DFT results

Co3Ru3TiW (#115), neutral Co monovacancy (V_{Co}) (next to 2 Co, 6 Ru, 2 Ti and 2 W), 32-atom supercell, elemental reference states; r2SCAN; defect formation energy 1.98 eV
Ag8Y3 (#12), (110) surface plane, 7.6 Å slab; MACE-MPA-0 (machine-learned potential) (remark: doubtful: the cells may differ in a second way, such as a distortion that only some of them made, so their differences needn't come from the stated change); surface energy γ 0.80 J/m2
Mg3AlB8 (P6/mmm), neutral H interstitial, 48-atom cell; SOGGA; density of electronic states g(E) within roughly 0.4 eV on either side of the Fermi level 0.171 states/eV per atom
Al2In2N3P (#6), C dopant on a N site (C_{N}) (site 1 of 3), substitution level 1/12; HSE06; density of electronic states g(E) within roughly 0.4 eV on either side of the Fermi level 0.113 states/eV per atom
AgLa5Zn4 (#123), (110) surface plane, 5.3 Å slab; HSE12s (remark: doubtful: the cells may differ in a second way, such as a distortion that only some of them made, so their differences needn't come from the stated change); work function φ 2.82 eV
Co3FeNi8 (#162), (10-10) surface plane, 7.4 Å slab; r2SCAN; density of electronic states g(E) within roughly 0.2 eV on either side of the Fermi level 0.952 states/eV per atom; spin polarization near E_F -65.75 %; maximum atom-resolved spin moment 3.048 Bohr magnetons
Fe5Ga (#65), (100) surface plane, 7.8 Å slab; HSE12; work function φ 4.59 eV
HfNi9Si2 (#123); MS-B86bl; density of electronic states g(E) within roughly 0.4 eV on either side of the Fermi level 0.559 states/eV per atom
Al6CoCu2Ir (#156), neutral Cu on the Co site (Cu_{Co}), 40 atoms/cell; r2SCAN+rVV10; density of electronic states g(E) within roughly 0.4 eV on either side of the Fermi level 0.226 states/eV per atom
BaNi2Si (#194), (11-20) surface plane, 10.0 Å slab; HSE12 (remark: doubtful); density of electronic states g(E) within roughly 0.2 eV on either side of the Fermi level 0.472 states/eV per atom
AgBiF4 (#109), (110) surface plane, 10.8 Å slab; HISS+SOC; calculated lowest direct bandgap 4.857 eV
Lu2O7Si2 (#12), Sn dopant on a Si site (Sn_{Si}), substitution level 1/6; HSE06; a-axis lattice constant 6.755 Å; lattice constant b 8.962 Å; unit cell dimension c 4.861 Å; avg. dopant–NN distance (4 neighbors) 1.916 Å; volumetric strain based on volume per atom 3.670 %
ordered Ga0.25Al0.75P0.25Sb0.75 (#6); WC; calculated largest energy gap near the Fermi level 0.367 eV; calculated highest occupied to lowest unoccupied eigenvalue gap 0.367 eV
chalcopyrite BCuSe2, Fe dopant on a Cu site (Fe_{Cu}), substitution level 1/8; HSE06 (remark: doubtful: it includes the strain energy of another functional's geometry); energy of substitution 0.43 eV
TiSnSe2Te2 (P2/m), sheet, 1 layer; r2SCAN+D3(BJ) (remark: doubtful); work function φ 5.46 eV
Al4Cu3Ru (#123); rMS-RPBEl; density of electronic states g(E) within roughly 0.4 eV on either side of the Fermi level 0.336 states/eV per atom
ordered Zr0.5Ti0.5Te2 (#10), In dopant on a Zr site (In_{Zr}), substitution level 1/4; r2SCAN; density of electronic states g(E) within roughly 0.4 eV on either side of the Fermi level 0.358 states/eV per atom
Be2HgZnTe2Se2 (Cm); PBEsol; cell volume per atom 23.7 Å³ per atom
Ag2Cu (#164), Cd dopant on an Ag site (Cd_{Ag}) (site 1 of 3), substitution level 1/24; N12; density of electronic states g(E) within roughly 0.4 eV on either side of the Fermi level 0.269 states/eV per atom
Ca2CuFeO3Se (#129), (100) surface plane, 9.5 Å slab; r2SCAN; work function φ 3.44 eV
GaNbPd (#107), (110) surface plane, 6.1 Å slab; HSE06 (remark: doubtful: it includes the strain energy of another functional's geometry); surface energy γ 1.87 J/m2
C54 Ge2Ti; PET-MAD-S 1.6 (machine-learned potential); cell volume per atom 15.9 Å³ per atom; vs measured: volume = 15.97 Å³/atom (diffraction)
PtPd14Cu (Amm2); HISS; density of electronic states g(E) within roughly 0.4 eV on either side of the Fermi level 1.021 states/eV per atom
B1 ScSe, Re dopant on a Sc site (Re_{Sc}), substitution level 1/16; PBEsol; density of electronic states g(E) within roughly 0.4 eV on either side of the Fermi level 0.558 states/eV per atom